Experiment gives Co (P63/mmc) a band gap of 0 eV (a metal, no gap). Within SOGGA, hcp Co in P6₃/mmc (moments aligned in the same direction) is found to have a calculated band gap of 0.0 eV. Within vdW-DF-cx, Ir₇Hg in Fm-3m ((111)-plane biaxial strain: -1.5%) is found to have a volume of 14 Å3/atom. Within GGA-PBEsol, EuIr2Sb2 in I4/mmm is found to have a formation enthalpy of -0.4 eV per atom. In the lab, unstrained Cu2CoSnS4 (I-42m) shows a volume of 19.63 Å³/atom (diffraction). Within MS2, Cu₂CoSnS₄ in Fmm2 (uniaxial strain ε = -3% along [010]) is found to have a volume of 19 Å3/atom. Within vdW-DF2, PtTi₇ in Fm-3m is found to have a calculated band gap of 0.0 eV. Within GGA-PBEsol, Nb₆Co₇ mu phase is found to have a lattice parameter a of 4.808 Å, a c-axis lattice parameter of 25.68 Å, a D_calc of 9.399 g/cm3, a mean nearest-neighbor separation of 2.502 Å, a minimum first-shell distance around Nb of 2.613 Å and a largest Nb–ligand distance in the first coordination shell of 3.083 Å. Within optB88-vdW, RbKZnTe in F-43m is found to have a minimum optical phonon frequency ω_min at the Γ point (imaginary modes negative) of 58.21 cm⁻¹. Within HSE06+D3, C₁₀H₁₀O₄S₂ in P-1 is found to have an effective mass of electrons of 1.60 m_0.